DFT results

PBE gives Hf<sub>3</sub>ZrCN<sub>3</sub> (R3m, rhombohedral) (ε_[0001] = +1%, uniaxial) a density of electronic states g(E) within roughly 0.2 eV on either side of the Fermi level of 0.290 states/eV per atom, a ΔE vs. the undeformed cell of 1.261 meV/atom and a uniaxial stress (tension positive) of 3.534 GPa.
LDA predicts that cubic perovskite SrRuO<sub>3</sub> (remark: not the ground state) has a density of electronic states g(E) within roughly 0.2 eV on either side of the Fermi level of 0.795 states/eV per atom, a DOS spin polarization near E<sub>F</sub> of 11.53 % and a largest atomic spin magnetic moment of 0.762 Bohr magnetons. Measurements on SrRuO3 (Pnma) find an ordered moment of 1.4 μB (for Ru, neutron powder diffraction).
PBEsol gives Te (Pm-3m, cubic) (under 1.5 GPa pressure) a density of electronic states g(E) within roughly 0.2 eV on either side of the Fermi level of 0.559 states/eV per atom.
PBE+D3(BJ) gives WZrS<sub>3</sub>Se (P3m1, trigonal) (ε<sub>biax</sub> = -1.2% in the (0001) plane) (remark: doubtful) a density of electronic states g(E) within roughly 0.2 eV on either side of the Fermi level of 0.229 states/eV per atom.
r2SCAN predicts that RuCuAl (I4mm, tetragonal) has a density of electronic states g(E) within roughly 0.2 eV on either side of the Fermi level of 0.939 states/eV per atom and an average Fermi velocity of 3.070 10⁵ m/s.
vdW-DF2 gives TiTa<sub>4</sub>Ru<sub>5</sub> (P4/mmm, tetragonal) a density of electronic states g(E) within roughly 0.2 eV on either side of the Fermi level of 1.009 states/eV per atom.
r2SCAN predicts that InAlPSb (P3m1) (-1.6% biaxial strain in the (10-10) plane) has a density of electronic states g(E) within roughly 0.2 eV on either side of the Fermi level of 0.024 states/eV per atom, a ΔE vs. the undeformed cell of 5.362 meV/atom and a ⟨σ<sub>∥</sub>⟩ (tension positive) of -2.000 GPa.
PBEsol predicts that ZrVSi<sub>2</sub> (Pmc2<sub>1</sub>, orthorhombic) (lattice parameters set to ZrTiSi<sub>2</sub> values) has a density of electronic states g(E) within roughly 0.2 eV on either side of the Fermi level of 0.724 states/eV per atom.
PBE+D3(BJ) predicts that CuGaO<sub>2</sub> (P4mm, tetragonal) has a density of electronic states g(E) within roughly 0.2 eV on either side of the Fermi level of 0.353 states/eV per atom and an average Fermi velocity of 5.218 10⁵ m/s.
RPBE gives Co2VSi (Fm-3m) a density of electronic states g(E) within roughly 0.2 eV on either side of the Fermi level of 0.786 states/eV per atom, an average Fermi velocity of 2.076 10⁵ m/s, a DOS spin polarization near E<sub>F</sub> of 80.70 % and a largest atomic spin magnetic moment of 1.102 Bohr magnetons.
r2SCAN gives CsCl-type LuHg a density of electronic states g(E) within roughly 0.2 eV on either side of the Fermi level of 0.572 states/eV per atom and an average Fermi velocity of 6.311 10⁵ m/s.
PBE predicts that HfTiGe<sub>2</sub> (Amm2, orthorhombic) (shear strain of +3% between the [001] and [100] directions) has a density of electronic states g(E) within roughly 0.2 eV on either side of the Fermi level of 0.472 states/eV per atom and an average Fermi velocity of 3.878 10⁵ m/s.
PBE gives a nanosheet of SnMoSe<sub>4</sub> (in-plane uniaxial ε = +0.8%, ⊥ shortest lattice translation) a density of electronic states g(E) within roughly 0.2 eV on either side of the Fermi level of 0.340 states/eV per atom and a 2D uniaxial stress σ (positive in tension) of 0.402 N/m.
PBEsol gives W<sub>2</sub>AlC (P6<sub>3</sub>/mmc, hexagonal) a density of electronic states g(E) within roughly 0.2 eV on either side of the Fermi level of 0.627 states/eV per atom.
LDA predicts that Ag<sub>3</sub>In<sub>3</sub>Bi<sub>2</sub> (Pmm2, orthorhombic) (under 4 GPa pressure) has a density of electronic states g(E) within roughly 0.2 eV on either side of the Fermi level of 0.418 states/eV per atom.
r2SCAN gives a nanosheet of TbLaTe<sub>6</sub> (under an in-plane biaxial strain of +0.8%) a density of electronic states g(E) within roughly 0.2 eV on either side of the Fermi level of 0.239 states/eV per atom, a DOS spin polarization near E<sub>F</sub> of -9.61 % and a largest atomic spin magnetic moment of 5.968 Bohr magnetons.
MS2 predicts that PtSn4 (Ccce) (+1.5% uniaxial strain along [001]) has a density of electronic states g(E) within roughly 0.2 eV on either side of the Fermi level of 0.301 states/eV per atom.
r2SCAN gives AlInAs2 (P-3m1) (at 3 GPa) a density of electronic states g(E) within roughly 0.2 eV on either side of the Fermi level of 0.440 states/eV per atom.
PBEsol predicts that cubic FeZrF<sub>6</sub> (lattice parameters set to MnZrF<sub>6</sub> values) has a density of electronic states g(E) within roughly 0.2 eV on either side of the Fermi level of 0.846 states/eV per atom, a DOS spin polarization near E<sub>F</sub> of -100 % and a largest atomic spin magnetic moment of 3.698 Bohr magnetons.
PBE gives Sr<sub>2</sub>RuTaO<sub>6</sub> (P4/mmm, tetragonal) a density of electronic states g(E) within roughly 0.2 eV on either side of the Fermi level of 0.316 states/eV per atom, a DOS spin polarization near E<sub>F</sub> of -23.76 % and a largest atomic spin magnetic moment of 0.587 Bohr magnetons.
SCAN predicts that Pb2In (I4/mmm) has a density of electronic states g(E) within roughly 0.2 eV on either side of the Fermi level of 0.510 states/eV per atom and an average Fermi velocity of 12.44 10⁵ m/s.
PBEsol predicts that W<sub>7</sub>Mo (C2/m, monoclinic) (ε<sub>biax</sub> = +1.2% in the (001) plane) has a density of electronic states g(E) within roughly 0.2 eV on either side of the Fermi level of 0.494 states/eV per atom, a ΔE vs. the undeformed cell of 7.823 meV/atom and a ⟨σ<sub>∥</sub>⟩ (tension positive) of 6.512 GPa.
LDA gives R8 Ge (R-3, rhombohedral) (remark: doubtful: the average over energy may be far from the value at the Fermi level itself, and can even change the other way) a density of electronic states g(E) within roughly 0.2 eV on either side of the Fermi level of 0.146 states/eV per atom.
SCAN predicts that Pd<sub>3</sub>Fe (Pm-3m, cubic) (lattice parameters set to Ni<sub>3</sub>Fe values) has a density of electronic states g(E) within roughly 0.2 eV on either side of the Fermi level of 0.580 states/eV per atom, an average Fermi velocity of 4.227 10⁵ m/s, a DOS spin polarization near E<sub>F</sub> of -51.58 % and a largest atomic spin magnetic moment of 3.138 Bohr magnetons. As measured, unstrained Pd3Fe (ordered AuCu3 type, Pm-3m) has an ordered moment of 2.73 μB (for Fe).